Simulation summary

At the DFT (LDA) level, Hg₅Se₂Te₃ [I-4m2] shows an energy of formation of -0.15 eV/atom.
According to DFT-PBE, Al₂CaSi₂ [P-3m1] (remark: without LO-TO splitting) has a top optical phonon of 373 cm-1.
At the DFT (LDA) level, SnMgN₂ [P3m1] (remark: doubtful; without LO-TO splitting) shows a top optical phonon of 675 cm-1.
At the MACE-MPA-0 (machine-learned potential) level, MoZr₄W₃Si₈ [Pm] shows a bulk modulus of 180 GPa.
According to DFT (LDA), Ta₂MoWS₈ [P3m1] (-1.5% biaxial strain in the (0001) plane, other dimensions held) has a density of states within about 0.4 eV of the Fermi level of 0.319 states/eV per atom.
At the CHGNet 0.3.0 (machine-learned potential) level, Si shows a shear modulus (Hill average) of 42.00 GPa, a Young's modulus (Hill average) of 105.0 GPa, an elastic constant C11 of 118.5 GPa, an elastic constant C12 of 45.87 GPa, an elastic constant C44 of 46.30 GPa and a Poisson's ratio (Hill average) of 0.250. When it is measured, the shear modulus is 66.5 GPa, the Young's modulus is 160 GPa (diamond), the C11 is 165.7 GPa (diamond cubic, single crystal, 300 K, picosecond acoustics phonon imaging), the C12 is 65 GPa (cubic, single crystal), the C44 is 79.57 GPa (diamond, 293 K) and the Poisson's ratio is 0.23 (substrate, approximate).
At the DFT (LDA) level, VMoTe₂Se₂ [P3m1] (+0.5% biaxial strain in the (0001) plane) shows a net moment of 0.12 μB/atom.
According to DFT-PBEsol, NbHfO₄ [R-3m] (-3% biaxial strain in the (0001) plane) has a strain normal to the (0001) plane of 3.984 %.
At the PBE+U level, La2Ag2V3O10 [I4/mmm] shows a net moment of 0.18 μB/atom.
At the DFT-PBEsol level, In₃NPAs [Imm2] shows a bulk modulus of 77 GPa.
At the DFT (LDA) level, spinel Sn3N4 [Fd-3m] shows a calculated band gap of 0.50 eV. Measurements on Sn3N4 (Fd-3m) find a band gap of 1.55 eV (γ, spinel).
According to WC, B2 MnAu [Pm-3m] (+1.5% biaxial strain in the (111) plane) has a net moment of 0.00 μB/atom.